Formula, Symmetry, System, Method, Remark, Result, experimental value
SnC6, P6/mmm, -, PBEsol+D3(BJ), -, density of states within about 0.2 eV of the Fermi level 0.249 states/eV per atom, -
orthorhombic cobalt monoboride, "Pnma, no. 62", -, DFT (PBE), -, volume 8 Å³/atom, volume 7.86 Å³/atom (diffraction)
Ge2STe, Cm, +1% biaxial strain in the (001) plane, r2SCAN meta-GGA, -, "hole mass (harmonic mean over directions) 0.313 m_e; energy relative to the unstrained cell 0.656 meV/atom; mean in-plane stress, positive in tension 0.490 GPa", -
rhombohedral MnCoSSe, "R3m, no. 160", -, DFT (PBEsol), -, formation energy -0.3 eV/atom, -
orthorhombic Ti2TaZrSi4, "Pmm2, no. 25", -, PET-MAD-S 1.6 (machine-learned potential), -, volume 16 Å³/atom, -
tetragonal PbGeC2, "P-4m2, no. 115", -2% uniaxial deformation along [110], DFT (PBE), without LO-TO splitting, highest zone-center phonon 623 cm-1, -
EuNi4Si2, Pnma, -, PBE+U, -, magnetic moment 1.0 μB/atom, -
TiZrS2Se2, P3m1, -, SCAN, doubtful: the gap is so narrow that the bands may be crossed or inverted, calculated band gap 0.1 eV, -
W2Ni3Si, P63/mmc, -0.5% uniaxial strain along [0001], DFT (PBE), -, mean transverse strain 0.134 %, -
orthorhombic Bi2Na2S3Se, "Imm2, no. 44", -1.6% uniaxial deformation along [001], DFT-LDA, -, volume 23 Å³/atom, -
cubic TiHfMg2O6, "Fm-3m, no. 225", -, DFT-LDA, -, electron effective mass 0.28 m_e, -
monoclinic W2CuMgO8, "P2, no. 3", -, optB88-vdW, -, magnetic moment 0.1 μB/atom, -